Simulation summary

Crystal & Symmetry & Case & Method & Remark & Result & observed \\
\hline
InP (indium(III) phosphide) & - & +1.2% [110] uniaxial strain & DFT (PBEsol) & - & bulk modulus 65 GPa & unstrained InP (zincblende, F-43m): bulk modulus 72 GPa \\
NbV & Pm$\bar{3}$m & - & revPBE & without LO-TO splitting & top optical phonon 231 cm-1 & - \\
alpha-titanium & P6$_3$/mmc & +0.8% (0001) biaxial strain & DFT (PBEsol) & - & resistivity times mean free path, ρλ (in the basal plane) 11.97 10⁻¹⁶ Ω m²; resistivity times mean free path, ρλ (along c) 10.24 10⁻¹⁶ Ω m²; energy relative to the unstrained cell 1.115 meV/atom; mean in-plane stress, positive in tension 1.552 GPa & - \\
half-Heusler lithium zinc arsenide & F$\bar{4}$3m & - & HSE06@PBE & - & calculated band gap 1.55 eV & band gap 1.5 eV (direct) \\
CaCd$_2$P$_2$ & P$\bar{3}$m1 & - & DFT (PBEsol) & - & hole mass (harmonic mean over directions) 0.174 m_e & - \\
rutile MgF2 & P42/mnm & - & DFT-LDA & - & calculated smallest direct gap 6.826 eV & band gap 12.4 eV (reflectance) \\
Mo (molybdenum) & - & at 15 GPa & DFT (PBE) & - & density of states within about 0.2 eV of the Fermi level 0.606 states/eV per atom; mean Fermi velocity 8.254 10⁵ m/s & - \\
TiTaSi$_2$ & P4/mmm & - & LAK & - & density of states within about 0.2 eV of the Fermi level 0.539 states/eV per atom & - \\
Ti$_2$CGe MAX phase & P6$_3$/mmc & - & RPBE & doubtful & density of states within about 0.2 eV of the Fermi level 0.425 states/eV per atom & - \\
SrLi & Pm$\bar{3}$m & - & PET-OMat-S (machine-learned potential) & - & volume 38.1 Å³/atom & - \\
TiPdGe & F$\bar{4}$3m & - & TASK & - & hole mass (harmonic mean over directions) 0.688 m_e & - \\
fcc Ir & Fm-3m & - & DFT-LDA & - & volume 13.8 Å³/atom & volume 14.15 Å³/atom (diffraction) \\
Ba$_2$NBr & C2/m & - & DFT-LDA & - & volume 27.5 Å³/atom & - \\
ordered Mg$_{0.5}$Zn$_{0.5}$Se & R$\bar{3}$m & - & DFT (PBE) & - & shear modulus (Hill average) 42.79 GPa; Young's modulus (Hill average) 105.8 GPa; elastic constant C12 37.92 GPa; elastic constant C13 39.68 GPa; elastic constant C33 118.3 GPa & - \\
ordered TiPtGe$_{0.5}$Si$_{0.5}$ & P$\bar{4}$m2 & - & DFT (PBEsol) & - & volume 16.9 Å³/atom & - \\
InAuCuSb & P3m1 & - & DFT (PBEsol) & - & bulk modulus 95 GPa & - \\